crystal & symmetry & system & method & remark & highest Γ-point phonon frequency [cm-1] & experimental value \\
\hline
SnTiMg$_{4}$O$_{8}$ & P2/m & - & DFT-PBEsol & without LO-TO splitting & 698 & - \\
TaLi$_{3}$Se$_{2}$Te$_{2}$ & Cmm2 & - & PET-OMat-S (machine-learned potential) & without LO-TO splitting & 364 & - \\
Ti$_{3}$SrBa$_{2}$O$_{9}$ & Pm & - & rigid-ion Morse (force field) & doubtful; without LO-TO splitting & 698 & - \\
In2SeS & P-3m1 & -4.5% biaxial strain in the (0001) plane, other dimensions held & PBE+D3(BJ) & without LO-TO splitting & 306 & - \\
orthorhombic perovskite TiBaO$_{3}$ & - & - & DFT-PBE & without LO-TO splitting & 551 & highest zone-centre phonon 532 cm⁻¹ (Raman scattering) \\
MgCdPI & P3m1 & - & DFT (LDA) & without LO-TO splitting & 399 & - \\
RuMo2Si6 & P-3m1 & - & MACE-MPA-0 (machine-learned potential) & without LO-TO splitting & 378 & - \\
CsCl-type PdMg & Pm-3m & - & EAM (force field) & without LO-TO splitting & 279 & - \\
In$_{2}$BAsSb$_{2}$ & Pm & - & PET-MAD-S 1.6 (machine-learned potential) & without LO-TO splitting & 517 & - \\
ScIn3N4 & Pm-3m & -1.2% uniaxial strain along [111] & PET-MAD-S 1.6 (machine-learned potential) & without LO-TO splitting & 510 & - \\
CdLaLiP$_{2}$ & Pmmm & - & DFT-PBEsol & without LO-TO splitting & 376 & - \\
willemite-II Si$_{3}$N$_{4}$ & - & - & PET-OMAD-S (machine-learned potential) & without LO-TO splitting & 911 & Si3N4 (P63/m): highest zone-centre phonon 1047 cm⁻¹ (Raman) \\
NaRbF$_{2}$ & R-3m & keeping the CsNaF$_{2}$ lattice & DFT-PBE & without LO-TO splitting & 234 & - \\
LiPbBi & F-43m & - & MACE-MPA-0 (machine-learned potential) & without LO-TO splitting & 156 & - \\
Ga$_{2}$TeSe & - & sheet, +2% in-plane uniaxial strain perpendicular to the shortest lattice vector & DFT-PBEsol & without LO-TO splitting & 294 & - \\
Ti2CuAl & P4/mmm & - & PET-OMat-S (machine-learned potential) & without LO-TO splitting & 353 & - \\
GaP & F-43m & on the lattice of GaAs & DFT-PBE & without LO-TO splitting & 294 & unstrained GaP (zinc blende, F-43m): highest zone-centre phonon 367 cm⁻¹ (Raman spectroscopy) \\
MgGe$_{2}$TeO$_{6}$ & Fm-3m & - & DFT-PBE & without LO-TO splitting & 810 & - \\
Al$_{3}$GaN$_{4}$ & P3m1 & uniaxially strained by -1.6% along [0001] & DFT-PBEsol & without LO-TO splitting & 816 & - \\
hexagonal La$_{2}$O$_{3}$ & P-3m1 & - & DFT-r2SCAN & without LO-TO splitting & 441 & highest zone-centre phonon 408 cm⁻¹ (single crystal, Raman spectroscopy) \\
PdCo$_{3}$ & C2/m & - & MEAM (force field) & without LO-TO splitting & 324 & - \\
MoTe$_{2}$ & - & sheet, ΔL/L$_{0}$ = +1.6% along the in-plane direction orthogonal to a shortest lattice vector, other dimensions clamped & DFT (LDA) & without LO-TO splitting & 294 & - \\
trigonal AlAs$_6$GaIn$_4$ & P3m1 & - & PET-OMAD-S (machine-learned potential) & without LO-TO splitting & 349 & - \\
BaSrAl8 & Cmmm & +0.8% uniaxial strain along [100] & DFT-PBE & without LO-TO splitting & 350 & - \\